First-principles data

formula; symmetry; system; method; remark; result; measured
Ba2O6SnZr; P4/mmm, No. 123; -; GGA-PBEsol; -; "lattice parameter a 4.163 Å; unit cell dimension c 8.256 Å"; -
wurtzite mercuric telluride(10-10) surface; -; film 8.0 angstroms in thickness; r²SCAN; -; surface energy per unit area 0.11 J/m2; -
NdMn2Si2; I4/mmm; -; GGA-PBEsol; -; "lattice parameter a 3.873 Å; unit cell dimension c 10.45 Å; D_calc 6.572 g cm⁻³; mean nearest-neighbor separation 2.481 Å; shortest interatomic contact 2.345 Å"; a = 4.003, c = 10.716 Å (diffraction)
Cu4Pt; Immm, No. 71; -; r²SCAN; -; volume per atom 12.3 Å³ per atom; -
Si4TiZr(010) surface; Amm2, No. 38; film 5.4 angstroms in thickness; GGA-PBEsol; -; electronic DOS in a window of about ±0.2 eV centered on the Fermi energy 0.802 states/eV per atom; -
AgBr6InRb2; Fm-3m, No. 225; -; GGA-PBEsol; doubtful: the cell is unstable against strain in DFT; "stiffness matrix element C11 22.26 GPa; stiffness matrix element C12 32.11 GPa; stiffness matrix element C44 8.18 GPa"; -
Sb4Se3Te3; Pm; -; LDA; -; hole effective mass (harmonic mean over directions) 0.350 m₀; -
As2S6Zr; P4_2/m, No. 84; -; GGA-PBE; -; electron effective mass 0.73 m₀; -
Ge2HfO8Zr; Pm, No. 6; -; GGA-PBEsol; -; "D_calc 4.202 g cm⁻³; mean nearest-neighbor separation 1.831 Å; lattice parameter a 6.167 Å; lattice parameter b 3.841 Å; unit cell dimension c 9.059 Å; ∠(a, c) of the conventional cell 90.00 degrees"; -
CNZr3; R32, No. 155; neutral vacancy on the C sublattice (VC), supercell of 30 atoms; GGA-PBE; -; electronic DOS in a window of about ±0.4 eV centered on the Fermi energy 0.613 states/eV per atom; -
GeMgO4Zn; I2_12_12_1, No. 24; neutral vacancy on the Ge sublattice (VGe), supercell of 28 atoms; GGA-PBE; -; "avg. 1NN radial relaxation around the defect (+ outward, − inward) 0.178 Å; max. displacement of host atoms 0.414 Å"; -
SSe2Zn3; P3m1, No. 156; -; HSE06@PBE; -; "calculated widest DOS gap near the Fermi level EF 2.519 eV; calculated electronic gap between occupied and empty levels 2.519 eV"; -
β-gallia(100) surface; -; film 17.9 angstroms in thickness; GGA-PBE; -; calculated Eg (direct) 2.176 eV; bulk Ga2O3 (β, C2/m): smallest direct gap 4.9 eV (ARPES)
Al5As3InP2Sb; Cm, No. 8; -; r²SCAN; -; In6P2As3Sb–Al6P2As3Sb mixing energy (Cm endmembers as reference) 16.25 meV atom⁻¹; -
Ir3Sc; -; film, in (111) orientation,, ca. 9 Å thick; rev-vdW-DF2; -; work function Φ 4.89 eV; -
hafnium germanate; Cmmm, No. 65; neutral interstitial H (H_i), 24-atom cell, μi = μi(pure element); GGA-PBE; doubtful: it includes the strain energy of another functional's geometry; ΔEf 0.82 eV; -
Al2Ga6PAs7; Cm; -; MACE-MPA-0 (machine-learned potential); -; E_f -0.40 eV/atom; -
Ga5InN6; Cm, No. 8; -; PBEsol+D3(BJ); -; "calculated widest DOS gap near the Fermi level EF 1.313 eV; calculated electronic gap between occupied and empty levels 1.313 eV"; -
NiPtSi2Ti2; Pmc2_1, No. 26; neutral Ti on the Pt site (TiPt), 24-atom cell, μi = μi(pure element); r²SCAN; doubtful: it includes the strain energy of another functional's geometry; ΔEf 1.82 eV; -
elemental selenium; Pbam, No. 55; I on a lattice site (ISe), doped with 12.5% iodine; r2SCAN+D3(BJ); doubtful; electronic DOS in a window of about ±0.4 eV centered on the Fermi energy 0.330 states/eV per atom; -
Ta3NbC4; P4/mmm; -; GGA-PBE; -; "lattice parameter a 3.164 Å; unit cell dimension c 8.963 Å; D_calc 12.65 g cm⁻³; mean nearest-neighbor separation 2.232 Å; shortest interatomic contact 2.225 Å"; -
silicon(IV) selenide; Ibam, No. 72; neutral interstitial F (F_i), supercell size: 36 atoms, chemical potential limit: Se-rich; SevenNet-l3i5+D3(BJ) (machine-learned potential); -; ΔEf -2.28 eV; -
AsGaInN; P3m1, No. 156; neutral vacancy on the As sublattice (VAs) (next to 4 In), supercell of 32 atoms; GGA-PBEsol; -; calculated electronic gap between occupied and empty levels 0.000 eV; -
GeSi3Sn2(11-20) surface; P3m1, No. 156; H-capped slab of thickness 6.2 Å; PBE+D3; -; valence band maximum below the vacuum level 4.77 eV; -
Na2Re2AsP; P4mm; neutral P vacancy, under +3% of biaxial strain in the (001) plane, 24-atom cell, from the pure elements; PET-MAD-S 1.6 (machine-learned potential); -; ΔEf 3.34 eV; -
IrCoGeSi; P21; (100) surface, 9.2 Å film; GGA-PBEsol; -; work function Φ 4.68 eV; -
Ba2O6TiZr; Pmm2, No. 25; neutral vacancy on the Ti sublattice (VTi), supercell of 40 atoms; GGA-PBEsol; -; "avg. 1NN radial relaxation around the defect (+ outward, − inward) 0.195 Å; max. displacement of host atoms 0.285 Å"; -
niobium(IV) selenide; -; neutral vacancy on the Nb sublattice (VNb) in a sheet, +2.4% in-plane biaxial strain, 36-atom supercell; GGA-PBEsol; doubtful; electronic DOS in a window of about ±0.4 eV centered on the Fermi energy 0.708 states/eV per atom; -
GeSiO4; Cmmm; (100) surface, 6.1 Å film; WC; -; CBM depth below vacuum 5.23 eV; -
Ga4Al2P3Sb2As; Cm; -; GGA-PBE; -; volume per atom 24.1 Å³ per atom; -
cubic antiperovskite Ca3NP; -; -; GGA-PBEsol; -; "νH 0.173; longitudinal sound speed in the polycrystalline material 7.307 km s⁻¹; polycrystalline shear wave velocity 4.593 km s⁻¹; Debye temperature from elastic constants 550.9 K"; -
GaIn3S4; Cm, No. 8; two-dimensional crystal, 1-layer; rev-vdW-DF2; -; calculated energy gap 1.77 eV; -